DFT (PBE) gives a sheet of AlGa5Se6 (+1.5% biaxial strain in its plane) a lowest optical phonon at the zone centre (negative if imaginary) of 53.87 cm⁻¹.
r2SCAN+rVV10 gives hexagonal cadmium tin sulfide (CdSnS2) (space group #187) a volume of 30.9 Å³ per atom.
DFT (PBE) predicts that HfZrCrN3 (space group P3m1) has a density of 9.287 g/cm³, a mean distance to the nearest neighbour of 2.184 Å, a lattice constant a of 3.175 Å, a lattice constant c of 7.452 Å and a mean distance from the Cr site to its 6 nearest neighbours of 2.132 Å.
MACE-MPA-0 (machine-learned potential) gives β-silicon nitride (space group #176) (+2.25% biaxial strain in the (11-20) plane) a volume of 10.9 Å³ per atom. Measurements on unstrained Si3N4 (P63/m) find a volume of 10.40 Å³/atom (295 K, diffraction).
DFT (PBEsol) predicts that tetragonal copper manganese antimonide (CuMnSb) (space group #119) (-1% uniaxial strain along [001]) has a volume of 17.8 Å³ per atom.
PET-OMAD-S (machine-learned potential) gives AuPd3 (space group Pm-3m) (on the lattice of AuAg3) a bulk modulus of 115 GPa.
MACE-MPA-0+D3(BJ) (machine-learned potential) gives orthorhombic La4N2Te3 (space group #58) a lowest optical phonon at the zone centre (negative if imaginary) of 20.48 cm⁻¹.
DFT (PBE) predicts that anatase titanium dioxide (space group #141) (at 3 GPa) has a lattice constant a of 3.792 Å, a lattice constant c of 9.599 Å, a density of 3.842 g/cm³, a mean distance to the nearest neighbour of 1.939 Å and a mean distance from the Ti site to its 6 nearest neighbours of 1.958 Å. In experiments on TiO2 (anatase, I41/amd) at ambient pressure, a = 3.78, c = 9.51 Å (300 K) and the density is 3.84 g/cm³.